Computed values

Task: estimate the PBEsol result for ScGaAl2N4 in P-42m.
Answer: volume 11.6 Å³/atom

Task: estimate the WC result for cubic perovskite CsCaF3 in Pm-3m.
Answer: volume 18.2 Å³/atom

As measured, Sr2ZnN2 (I4/mmm) has a volume of 19.24 Å³/atom (diffraction).
Task: estimate the PBE result for Sr₂ZnN₂ in I4/mmm, tetragonal.
Answer: volume 19.4 Å³/atom

When HgSe (F-43m) is measured, the volume is 27.98 Å³/atom (diffraction).
Q: What does r2SCAN give for tiemannite (HgSe)?
A: The volume is 29.7 Å³/atom.

Q: What does WC give for AlGa₂ in Fm3̄m, cubic?
A: The volume is 19.6 Å³/atom.

When unstrained ZnO (P63mc) is measured, the volume is 11.90 Å³/atom (293 K, diffraction).
Task: estimate the MACE-MPA-0 (machine-learned potential) result for wurtzite ZnO in P63mc (-1% biaxial strain in the (0001) plane).
Answer: volume 12.3 Å³/atom

As measured, HfB2 (P6/mmm) has a volume of 9.90 Å³/atom (diffraction).
Task: estimate the PBE result for AlB2-type HfB₂ in P6/mmm, hexagonal.
Answer: volume 9.9 Å³/atom

Measurements on PbS (Fm-3m) find a volume of 25.98 Å³/atom (200 K, diffraction).
Task: estimate the PET-OMat-S (machine-learned potential) result for galena (PbS).
Answer: volume 27.0 Å³/atom

Q: What does PBEsol give for Zr₃MoN₄ in P6̄m2, hexagonal?
A: The volume is 11.2 Å³/atom.

Q: What does PBEsol give for RhAl₃ in Pm3̄m, cubic?
A: The volume is 14.2 Å³/atom.

Experiment gives InGaO3 (P63/mmc) a volume of 11.42 Å³/atom (diffraction).
Q: What does PBEsol give for InGaO₃ II?
A: The volume is 11.6 Å³/atom.

When Li2AuGe (F-43m) is measured, the volume is 14.68 Å³/atom (diffraction).
Task: estimate the LDA result for Li2AuGe in F-43m.
Answer: volume 14.0 Å³/atom

Task: estimate the LDA result for InBNAs in R3m, rhombohedral.
Answer: volume 13.1 Å³/atom

Experiment gives RbO2 (I4/mmm) a volume of 21.23 Å³/atom (diffraction).
Task: estimate the r2SCAN result for RbO₂ in I4/mmm, tetragonal.
Answer: volume 19.2 Å³/atom

Task: estimate the PBE result for full-Heusler LiPd₂Ge (-1% [001] uniaxial strain).
Answer: volume 14.1 Å³/atom

Measurements on Ti (P63/mmc) find a volume of 17.66 Å³/atom (diffraction).
Q: What does CHGNet 0.3.0 (machine-learned potential) give for α-Ti?
A: The volume is 17.4 Å³/atom.

Task: estimate the PBE result for ordered Zn₀.₅Hg₀.₅Te in P4̄m2, tetragonal.
Answer: volume 33.0 Å³/atom

When YSb (Fm-3m) is measured, the volume is 29.28 Å³/atom (diffraction).
Task: estimate the PBEsol result for rock salt YSb.
Answer: volume 28.6 Å³/atom

Task: estimate the PBEsol result for LaIn₃ in Pm3̄m, cubic.
Answer: volume 26.0 Å³/atom

Task: estimate the PBEsol result for AgCuSn₂ in Pmm2, orthorhombic.
Answer: volume 20.9 Å³/atom

Task: estimate the PBEsol result for cubic antiperovskite Sr₃NBi.
Answer: volume 27.8 Å³/atom

As measured, unstrained ZrZn2 (Fd-3m) has a volume of 16.86 Å³/atom (diffraction).
Q: What does PBEsol give for C15 ZrZn₂ (-2% [001] uniaxial strain)?
A: The volume is 15.9 Å³/atom.

In experiments on Li (Im-3m), the volume is 21.61 Å³/atom (293 K, diffraction).
Q: What does PBEsol give for body-centered cubic Li?
A: The volume is 20.3 Å³/atom.

Measurements on AlN (P63mc) find a volume of 10.43 Å³/atom (diffraction).
Q: What does PBE+D4 give for wurtzite AlN?
A: The volume is 10.4 Å³/atom.